Q: What does r2SCAN with HSE06 band edges give for C_i in zinc-blende AlAs [F-43m] (remark: a lower state may be missing; such peaks were too low in GaN)?
A: The luminescence peak if a centre of charge +1 captures an electron radiatively is 1.25 eV.

Q: What does PBEsol give for A15 Nb3Al (remark: the lattice has imaginary phonons at 295 K in one or more functionals)?
A: The cell length a is 5.144 angstrom.
In experiments on it, a = 5.187 Å (experimental column of Table I).

Task: estimate the r2SCAN result for an O atom (bonded to 2 In and 1 Zn; 1.82 Å from the defect) at interstitial H (charge -1; as a hydroxyl; nearest metals Ga at 2.5 Å, In at 2.6 Å, Zn at 2.8 Å, Zn at 2.9 Å and In at 3.1 Å) in InGaZnO4 in the amorphous state (remark: not checked against measurements; a learned potential made the glass; it may ionize in a larger cell; metals trap two of the electrons, and in HSE06 such forms are almost never as stable as charge +1; without the cell's charged background, about 0.2 eV higher per unit of positive charge; with the core hole its sign may differ).
Answer: initial-state O 1s core-level binding energy shift relative to the O average in the defect-free film -0.20 eV and O 1s binding energy shift in the initial-state approximation, relative to the same atom without the defect 0.34 eV

Q: What does r2SCAN+rVV10 give for monoclinic ZrO2 (P21/c) alloyed with Lu and Ta at 12.5% and 12.5% of the metal sites, respectively (stress-free, one quasi-random Zr24Lu4Ta4O64 cell) (remark: not checked against measurements)?
A: The computed energy gap (counting any defect levels) is 3.80 eV.

Task: estimate the TASK result for rock-salt TaC (remark: not checked against measurements).
Answer: Fermi surface area (both spin channels included) 43.8 Å⁻², mean Fermi velocity vF 10.8 ×10⁵ m/s and electronic density of states at the Fermi energy, N(EF) 0.282 states/(eV atom)

Q: What does binary-encounter-Bethe (BEB) theory on Hartree-Fock orbitals with an ωB97M-V threshold give for gaseous SnH2Et (name: ethyldihydridotin) (remark: not checked against measurements)?
A: The electron-impact ionization rate constant (Maxwellian EEDF, Te = 2 eV) is 5.9e-16 m³/s, the electron-impact ionization rate constant (Maxwellian EEDF, Te = 3 eV) is 3.6e-15 m³/s, the electron-impact ionization rate constant (Maxwellian EEDF, Te = 5 eV) is 1.9e-14 m³/s and the electron-impact ionization rate constant (Maxwellian EEDF, Te = 10 eV) is 8.6e-14 m³/s.

Task: estimate the r2SCAN+rVV10 result for pyridine adsorbed on 4H-SiC(0001), with one H on each top Si atom (coverage 1.02 per nm², intact) (remark: not checked against measurements).
Answer: adsorption energy (negative if bound) -0.35 eV

Task: estimate the ωB97X-D3(BJ) result for gaseous Ru(allyl)I(CO)⁺ (doublet, cation of: (allyl)(carbonyl)iodoruthenium).
Answer: vibrational zero-point energy 2.222 eV